formula, symmetry, method, electronic DOS in a window of about ±0.2 eV centered on the Fermi energy [states/eV per atom], spin polarization ratio near the Fermi energy [%], largest local spin magnetic moment μ_spin [μ_B], experimental value
dicobalt boride (Co2B), "I4/mcm, #140", GGA-PBE, 0.964, -48.68, 1.096, "ordered moment = 0.8 μB (tetragonal CuAl2-type, for Co)"